Compound	Symmetry	Case	measured	Functional	Remark	Computed bandgap [eV]
clausthalite (PbSe)	-	(001) facet, 12.4 Å film	bulk PbSe (Fm-3m): band gap = 0.27 eV (approximate)	HSE06	-	1.54
2H-WTe2	-	two-dimensional (2D) nanosheet, 3 layers	WTe2 (6-layer polytype, Pmn21): band gap = 0.03 eV (film, doped, 2 layers, 10 K, ARPES)	rev-vdW-DF2	-	0.89
CuCdHfSnO6	R3, rhombohedral	-	-	HSE06	-	0.00
ReSTe	F-43m, cubic	-	-	PBE	doubtful: the gap is so narrow that the bands may be crossed or inverted	0.04